{"formula": "ReB2-type ruthenium diboride", "xc": "r²SCAN", "cell parameter a [Å]": 2.912, "cell length c [Å]": 7.246, "volumetric mass density [g/cm3]": 7.660, "avg. NN distance rNN [Å]": 1.962, "lab value": "RuB2 (Pmmn): density = 7.567 g/cm³ (X-ray)"}
{"formula": "Sc2SiTe", "sg": "R-3m", "case": "-1% biaxial strain in the (10-10) plane", "xc": "AM05", "volume per atom [Å³/atom]": 22}
{"formula": "Pd4PtAg4", "sg": "I4/mmm", "case": "+2% uniaxial strain along [001], other dimensions held", "xc": "r²SCAN", "avg. NN distance rNN [Å]": 2.819, "shortest Ag–neighbor distance in the first coordination shell [Å]": 2.821, "maximum first-shell Ag–neighbour separation r_max [Å]": 2.902}
{"formula": "Sc2S2Se", "sg": "Immm", "case": "-1% uniaxial strain along [001]", "xc": "r²SCAN", "volume per atom [Å³/atom]": 23}
{"formula": "h-magnesium oxide", "sg": "P6_3/mmc", "xc": "r²SCAN", "calculated energy gap [eV]": 4.1, "lab value": "MgO (phase not stated): band gap = 7.8 eV (bulk value, approximate)"}
{"formula": "CdHgZn2S4", "sg": "Cm", "case": "+1.5% uniaxial strain along [010], other dimensions held", "xc": "r²SCAN", "strain energy [meV per atom]": 1.514, "σ_uniaxial (tensile > 0) [GPa]": 1.425}
{"formula": "MgZnTe2", "sg": "R3m", "xc": "GGA-PBEsol", "lowest optical-branch frequency at the BZ center (negative for an imaginary mode) [cm⁻¹]": 37.26}
{"formula": "Zr3GaN", "sg": "Cmcm", "xc": "r2SCAN+D3(BJ)-ATM", "ΔEf [eV atom⁻¹]": -1.2}
{"formula": "Li2CaOS", "sg": "P4/mmm", "xc": "BLYP", "calculated energy gap [eV]": 3.0}
{"formula": "rhombohedral La2MnNiO6", "sg": "R-3", "xc": "rVV10", "ΔEf [eV atom⁻¹]": -2.7}
{"formula": "Hf6Al3CN2", "sg": "C2/m", "xc": "r2SCAN+SOC", "remark": "doubtful", "mixing enthalpy with respect to R-3m Hf2AlN and R-3m Hf2AlC [meV per atom]": -22.51}
{"formula": "ZrTiZn2Si4", "sg": "P4mm", "case": "on the lattice of ZrTiCu2Si4", "xc": "r²SCAN", "ρab (phonon-limited, 300 K) [μΩ cm]": 34.22, "c-axis ρe-ph at 300 K [μΩ cm]": 92.59, "electron-phonon interaction constant lambda": 0.315, "mean free path of electrons at 300 K [nm]": 7.378}
{"formula": "MnTe (manganese telluride)", "sg": "I-4m2", "xc": "PBEsol+DMFT", "largest persistent d-electron local moment in the paramagnet [Bohr magnetons]": 4.816, "largest unscreened (instantaneous) d-shell local moment [Bohr magnetons]": 4.835}
{"formula": "Co2FeSi", "sg": "Fm-3m", "case": "-3.6% uniaxial strain along [001]", "xc": "MACE-MPA-0 (machine-learned potential)", "remark": "without LO-TO splitting", "highest optical phonon frequency at Γ [cm⁻¹]": 300}
{"formula": "SbNO", "sg": "Cc", "xc": "GGA-PBEsol", "lowest optical-branch frequency at the BZ center (negative for an imaginary mode) [cm⁻¹]": 128.8}
{"formula": "Ni2Si (dinickel silicide)", "sg": "Fm-3m", "xc": "GGA-PBEsol", "density of electronic states g(E) within roughly 0.2 eV on either side of the Fermi level [states/eV per atom]": 0.681, "mean Fermi velocity ⟨vF⟩ [10⁵ m/s]": 4.333, "Drude plasma energy ħω_p averaged over directions [eV]": 6.402, "product of resistivity and electron mean free path, averaged over directions [10⁻¹⁶ Ω m²]": 6.685, "lab value": "Ni2Si (Pnma): plasma energy = 2.4 eV (optical)"}
{"formula": "Sc3GaN4", "sg": "I4/mmm", "case": "at 10 GPa", "xc": "r²SCAN", "cell parameter a [Å]": 4.405, "cell length c [Å]": 8.725, "volumetric mass density [g/cm3]": 5.112, "avg. NN distance rNN [Å]": 2.172, "shortest N–neighbor distance in the first coordination shell [Å]": 2.149, "maximum first-shell N–neighbour separation r_max [Å]": 2.214}
{"formula": "ZnS", "sg": "P63mc", "case": "+1% uniaxial strain along [1-100], other dimensions held", "xc": "HSE06", "avg. NN distance rNN [Å]": 2.355, "shortest Zn–neighbor distance in the first coordination shell [Å]": 2.354, "maximum first-shell Zn–neighbour separation r_max [Å]": 2.362}
{"formula": "ThCr2Si2-type SrCo2Si2", "sg": "I4/mmm", "case": "+1% biaxial strain in the (001) plane", "xc": "LDA", "density of electronic states g(E) within roughly 0.2 eV on either side of the Fermi level [states/eV per atom]": 0.541, "strain energy [meV per atom]": 2.154, "half-trace of the in-plane stress tensor (compression negative) [GPa]": 2.015}
{"formula": "MnSc2S2Se2", "sg": "P1", "xc": "SevenNet-l3i5 (machine-learned potential)", "VRH shear modulus G [GPa]": 10.40, "aggregate Young's modulus Y (VRH) [GPa]": 27.38, "Hill-averaged Poisson ratio": 0.316, "aggregate compressional wave velocity VP [km/s]": 3.519, "vt (polycrystal) [km/s]": 1.825, "Debye temperature from elastic constants [K]": 200.6}
{"formula": "KSrNb2O6", "sg": "P4/mmm", "xc": "GGA-PBEsol", "elastic modulus C33 [GPa]": 401.6, "elastic modulus C44 [GPa]": 83.92, "Hill-averaged Poisson ratio": 0.264, "aggregate compressional wave velocity VP [km/s]": 7.944, "vt (polycrystal) [km/s]": 4.500, "Debye temperature from elastic constants [K]": 636.7}
{"formula": "Ta3WCo2", "sg": "Fmm2", "case": "+1.5% biaxial strain in the (001) plane", "xc": "r²SCAN", "remark": "without LO-TO splitting", "highest optical phonon frequency at Γ [cm⁻¹]": 336}
{"formula": "Pb2Fe2OS2F2", "sg": "I4/mmm", "case": "-3% biaxial strain in the (001) plane", "xc": "HISS", "remark": "doubtful", "calculated energy gap [eV]": 2.2}
{"formula": "Mg3V2O8", "sg": "Cmce", "case": "+1% biaxial strain in the (100) plane", "xc": "GGA-PBEsol", "lowest optical-branch frequency at the BZ center (negative for an imaginary mode) [cm⁻¹]": 137.3, "orientationally averaged electronic relative permittivity εr,∞": 3.785, "static refractive index n(0) averaged over directions": 1.945}
{"formula": "Ga3AlPSb3", "sg": "Cm", "xc": "r²SCAN", "cell parameter a [Å]": 13.99, "b [Å]": 4.225, "cell length c [Å]": 7.316, "volumetric mass density [g/cm3]": 4.932, "avg. NN distance rNN [Å]": 2.512, "conventional unit cell angle β [°]": 100.0}
{"formula": "AlInSi2S6", "sg": "Cm", "case": "+1.2% uniaxial strain along [100]", "xc": "rVV10", "volume per atom [Å³/atom]": 22}
{"formula": "rhombohedral bismuth ferrite", "sg": "R3c", "case": "-1% biaxial strain in the (10-10) plane", "xc": "LDA", "highest spin moment of any atom [Bohr magnetons]": 3.829, "lab value": "BiFeO3 (R3c): ordered moment = 3.9 μB (for Fe, give or take 0.2, including the spin that spreads onto neighbouring oxygen, at 5 K, by inelastic neutron scattering, on a single crystal)"}
{"formula": "Mg4Zn4Se3S5", "sg": "P1", "xc": "GGA-PBEsol", "static k value": 8}
{"formula": "GaBr2I", "sg": "C2/m", "xc": "PET-OMAD-S+D3(BJ) (machine-learned potential)", "lowest optical-branch frequency at the BZ center (negative for an imaginary mode) [cm⁻¹]": 21.64}
{"formula": "CuAu2BiIn", "sg": "P3m1", "xc": "HSE06", "volume per atom [Å³/atom]": 21}
{"formula": "LiSnGaF6", "sg": "P312", "xc": "r²SCAN", "electron band mass [m0]": 0.64}
{"formula": "MgHfIrIn", "sg": "F-43m", "xc": "TM", "electron band mass [m0]": 1.06}